Simulation summary

[HSE06+D3(BJ)] Nb2WS6 in C2/m, sheet, 2 layers: computed Eg = 0.00 eV
[r2SCAN] alpha-Pd3Nb: unit-cell parameter a = 3.901 Å, lattice parameter c = 8.025 Å; vs lab value: a = 3.895, c = 7.913 Å (diffraction)
[r2SCAN] In4MgSr5, (110)-cut slab, thickness of about 9 Å, with substitution of the outermost In by Ga: computed Eg = 0.00 eV
[PBEsol] scheelite HfGeO4(101) surface, 13.2 Å thin film: EA = 2.83 eV